Calculated properties

Crystal  Symmetry  Case  measured  Theory  Remark  Result
LiCu₇O₄  P2/m  -  -  MACE-MPA-0+D3(BJ) (machine-learned potential)  -  G_Hill 9.38 GPa; Young's modulus (Voigt–Reuss–Hill average) 27.39 GPa; νH 0.461; polycrystalline longitudinal elastic wave velocity vl 4.782 km/s; S-wave velocity of the polycrystalline material 1.289 km/s; elastic-constant Debye temperature TD 188.0 K
AgCuAl₂  Fm3̄m  -  -  PET-OMat-S (machine-learned potential)  -  minimum optical phonon frequency ω_min at the Γ point (imaginary modes negative) 85.79 cm⁻¹
Fe₅B₂P  I4/mcm  biaxially strained by +1.5% in the (001) plane  unstrained Fe5B2P (I4/mcm): volume 9.70 Å³/atom (diffraction)  PET-OMat-S (machine-learned potential)  -  mean atomic volume 9.6 Å^3/atom
Sb₂Se₂Te  -  sheet, under an in-plane biaxial strain of +1.5%  -  HSE06@PBE  doubtful  IP 5.35 eV
MgZn  Pmma  -  -  CHGNet 0.3.0 (machine-learned potential)  without LO-TO splitting  top zone-centre optical mode 204 cm⁻¹
MoW₃S₂Se₆  -  sheet, under an in-plane biaxial strain of +1%  -  r2SCAN+rVV10  -  effective mass of electrons 0.36 m_e
rhombohedral antimony  -  biaxially strained by -2% in the (0001) plane  -  SevenNet-0 (machine-learned potential)  -  minimum optical phonon frequency ω_min at the Γ point (imaginary modes negative) 104.1 cm⁻¹
alpha-MgCl2  R-3m  -  -  DFT-LDA  -  elastic constant C33 25.30 GPa; elastic constant C44 5.66 GPa; νH 0.266
MgZn₄S₅  R3m  (0001) plane strained biaxially by +3%, remaining dimensions unchanged  -  GGA-PBE  -  average nearest-neighbor distance 2.396 Å; shortest bond length from S to its first coordination sphere 2.380 Å; first-shell S bond distance (max.) 2.504 Å
Ca4MoCr3O12  P1  -  -  r2SCAN meta-GGA  -  highest spin magnetic moment among all atomic sites 2.710 Bohr magnetons
Ruddlesden-Popper Sr2HfO4  I4/mmm  at 4 GPa  -  PET-OMAD-S (machine-learned potential)  -  G_Hill 80.08 GPa; Young's modulus (Voigt–Reuss–Hill average) 203.3 GPa; elastic constant C11 312.0 GPa; elastic constant C12 53.44 GPa; elastic constant C13 80.56 GPa; elastic constant C33 268.9 GPa
MnNiSSe  Pmc2₁  under uniaxial strain of +0.5% in the [100] direction  -  DFT-LDA  -  DOS near EF (about ±0.2 eV) 0.424 states/eV per atom; spin polarisation of the electronic states near the Fermi level 77.79 %; highest spin magnetic moment among all atomic sites 3.612 Bohr magnetons
Y₄CdAs₄S  R3m  -  -  PET-OMat-S (machine-learned potential)  -  B0 45 GPa
CdZnSe₂  R3m  -  CdZnSe2 (alloy, F-43m): band gap 2.1 eV (experimental value quoted from Adachi's 2009 compilation)  HSE06@PBE  -  theoretical VBM–CBM gap 1.60 eV
SrSnS₂  P2₁/c  -  -  r2SCAN+D3(BJ)-ATM  -  mean atomic volume 26.1 Å^3/atom
alpha-NaH2N  Fddd  -  highest zone-centre phonon 3258 cm⁻¹ (powder, 295 K, Raman spectroscopy)  GGA-PBEsol  without LO-TO splitting  top zone-centre optical mode 3351 cm⁻¹